| crystal | space group | system | experiment | theory | remark | result |
|---|---|---|---|---|---|---|
| V5Ge3 | I4/mcm | - | - | r²SCAN+rVV10 | - | G 117 GPa; E-modulus 277 GPa |
| Mn2GaC MAX phase | P63/mmc | - | Mn2GaC (P63/mmc): ordered moment = 1.51 μB (film, 150 nm, for Mn, 300 K, neutron diffraction) | r2SCAN | - | highest magnetic moment on any atom 2.38 μB; spontaneous magnetization 0.00 T; Fermi-level spin polarization magnitude 0.00 %; magnetic energy difference ΔE = E_other − EFM (lowest-energy other order) -21 meV per magnetic atom |
| V4InGaC2 | P-6m2 | (0001) surface, another cut | - | r2SCAN | - | E_surf 1.9 J m-2 |
| RuZn8Ge7As12P4 | P1 | - | - | r2SCAN | - | bulk modulus B0 75 GPa |
| RhSc₁₇Cu₁₈O₃₆ | #164 | - | - | r²SCANh | - | formation energy from the elements -2.5 eV atom⁻¹ |
| Al₄CoFe₃ | #123 | double counting: fixed, kelvin: 600 | - | r²SCAN+DMFT at 600 K with a fixed double counting, paramagnetic | - | DMFT bandgap Eg in the PM phase 0.0 eV; largest dynamically screened local magnetic moment along a single axis in the paramagnetic phase (DMFT) 1.10 μB |
| GaPdNi₃La | #10 | - | - | r2SCAN | - | calculated density 8.78 g cm⁻³; formation energy with respect to competing phases -11 meV per atom; cohesion energy 4.67 eV atom⁻¹; total DOS at the Fermi energy 0.39 per eV per atom |
| PdK₂As₂ | #63 | (010) facet | - | r²SCAN+rVV10 | - | E_surf 0.3 J m-2 |
| InPtCa | #62 | (210) facet | - | r2SCAN | on (210), O next to Ca, H to Pt | E_ads(dissociated H₂O, adjacent fragments, r2SCAN) -1.37 eV |
| GaSc₆S₄ | #63 | - | - | r²SCAN+rVV10 | - | G 52 GPa; E-modulus 133 GPa |
| wurtzite cadmium telluride | #186 | - | CdTe (P63mc): band gap = 1.47 eV (film, UV-Vis absorption) | HSE06+D3 | - | theoretical energy band gap 1.7 eV |
| GaGeSe | #166 | - | - | r²SCAN+rVV10 | - | atomic volume 24 A^3/atom |
| HfP (hafnium phosphide) | #187 | - | - | r²SCAN+rVV10 | - | atomic volume 18 A^3/atom |
| Al₇MgBa₂ | #21 | (311) facet | - | r²SCAN+rVV10 | - | E_surf 1.0 J m-2 |
| GaCsP | #71 | - | - | r2SCAN | - | formation energy from the elements -0.5 eV atom⁻¹ |
| antifluorite rubidium oxide | - | - | - | HSE06 | - | theoretical smallest direct gap 3.37 eV; theoretical Eg (with SOC) 2.68 eV |
| RhLaI | #164 | - | - | r²SCAN+rVV10 | - | theoretical energy band gap 0.0 eV |
| monoclinic molybdenum dioxide | - | nonmagnetic calculation | MoO2 (P21/c): formation enthalpy = -588.2 kJ/mol | r²SCAN0 | - | formation energy from the elements -2.0 eV atom⁻¹ |
| malayaite (SnCaSiO₅) | - | - | - | r2SCAN | - | theoretical energy band gap 4.2 eV |
| Zr₂SrO₅ | #62 | - | - | HSE06 | - | formation energy from the elements -3.4 eV atom⁻¹ |
| In3GaP4 | P-43m | (310) surface | - | r²SCAN+rVV10 | - | E_surf 1.1 J m-2 |
| IrAuSe₄ | #10 | - | - | r²SCAN+rVV10 | - | calculated density 9.05 g cm⁻³; formation energy with respect to competing phases -37 meV per atom; cohesion energy 3.96 eV atom⁻¹ |
| Ga₄Pd₄La₃ | #71 | (103) facet | - | r2SCAN | - | E_surf 1.1 J m-2 |
| GdKTe₂ | #166 | - | - | r²SCAN+rVV10 | - | elongation of the equilibrium morphology 1; equilibrium morphology flatness 1.03; Wulff area ratio A_{hkl}/A_total for the dominant form 83 %; average surface energy of the equilibrium crystal shape 0.42 J m-2; formation energy of a 5 nm nanoparticle -1.507 eV atom⁻¹; sphericity Ψ of the equilibrium particle shape 0.84 |